Computed values

formula  symmetry  system  functional  remark  largest on-site spin moment [Bohr magnetons]  expt.
FeNi  I4₁/amd  (001) surface, film thickness 12.4 Å  GGA-PBEsol  -  2.955  -
Pd₂CrO₆  C2/m  two-dimensional structure, layer count 1  rVV10  -  1.776  -
VFeO₄  I-4m2  -  LDA+U  -  4.127  VFeO4 (P-1): ordered moment = 4.51 μB (for Fe, the largest of three sites, along the ellipse's major axis, at 2 K, by neutron diffraction)
VGeO₄  I4₁md  -  DFT-LDA  -  0.969  -
Zn₂RuTi₃  -  (101) surface slab, approximately 9 Å thick, {310} in cubic notation, with zirconium replacing the outermost titanium  WC  doubtful  0.708  -
MgCaS₂  -  (001) surface slab, thickness t ≈ 8 Å (ordered-cell indices), Mn substitution at the outermost Mg sites  HSE06 hybrid DFT  -  4.492  -
Ga₄Ag₈Mg₄OF₂₇  Pm  -  GGA-PBEsol  -  0.279  -
La3Mn2N5  Immm  (100) surface, 3.6 Å film  HSE06 hybrid DFT  not the ground state  3.450  -
TaRbP₂O₈  C2/m  neutral Ta self-interstitial, periodic cell with 36 atoms  r2SCAN meta-GGA  doubtful  0.453  -
MoVO₅  P4/n  -  HSE06 hybrid DFT  -  0.748  ordered moment = 0.41 μB (for V, 2 K, neutron powder diffraction)
TiCuO₃  P-1  -  r2SCAN meta-GGA  -  0.662  -
Mn₂TiO₆  P-31m  -  r2SCAN meta-GGA  not the ground state  2.580  -
MnMg₅S₆  C2/m  -  MS2  -  4.413  -
Nb₂Fe₂O₇  C2/m  (010) surface, film thickness 4.0 Å  GGA-PBEsol  -  3.314  -
MoCs₂Br₆  Fm-3m  -  HSE06 hybrid DFT  -  1.761  -
CrInScF₆  C2  -  r2SCAN+rVV10  -  3.310  -
VHfO₄  C2/m  (100) surface, film thickness 18.1 Å  r2SCAN+rVV10  -  0.784  -
In₃CuSc₁₂  P4/mmm  -  GGA-PBEsol  -  0.411  -
FeB  Cmcm  -  DFT-LDA  doubtful: the result may owe much to the strain of another method's geometry  1.688  FeB (Pnma): ordered moment = 1.1 μB (for Fe, 4 K, magnetisation)
CrTl₂NaCl₆  P-3m1  -  r2SCAN+rVV10  -  2.808  -
BaCaMnCoO5  I4/mmm  -  HSE06 hybrid DFT  -  3.494  -
V₅O₁₂  P1  -  r2SCAN meta-GGA  -  0.626  -
Co₁₅FeNb₁₆Si₁₆  I-43m  -  r2SCAN meta-GGA  -  0.991  -
FeRbCs₂F₆  Fm-3m  (110) surface, film thickness 6.5 Å  HSE06 hybrid DFT  -  4.230  -